Task: estimate the HSE12+SOC result for C2 N2 Nb3 Ta1 (#156).
Answer: density of states within about 0.2 eV of the Fermi level 0.361 states/eV per atom

Task: estimate the r2SCAN result for Ag1 S6 Sb3 (#12).
Answer: volume 24 Å³ per atom

Task: estimate the r2SCAN result for P3 Si1 Ta2 (#115).
Answer: volume 15 Å³ per atom

Task: estimate the r2SCAN result for L12 VRh3 (uniaxial strain ∥ [001]: +1.2%).
Answer: volume 13 Å³ per atom
As measured, unstrained VRh3 (Pm-3m) has a volume of 13.66 Å³/atom (diffraction).

Task: estimate the AM05 result for N2 O1 Zr2 (#139).
Answer: theoretical band gap 1.5 eV

Q: What does r2SCAN+rVV10 give for monoclinic InSe?
A: The theoretical band gap is 1.3 eV.
Experiment gives InSe (phase not stated) a band gap of 1.32 eV (0 K).

Task: estimate the rev-vdW-DF2 result for Br1 I1 La2 Pt2 (#12) (remark: doubtful).
Answer: electron effective mass 3.04 electron masses

Task: estimate the r2SCAN result for Al3 As5 B1 Ga1 (#160) (under biaxial strain of +0.75% in the (0001) plane).
Answer: lowest optical phonon at the zone centre (negative if imaginary) 50.99 cm⁻¹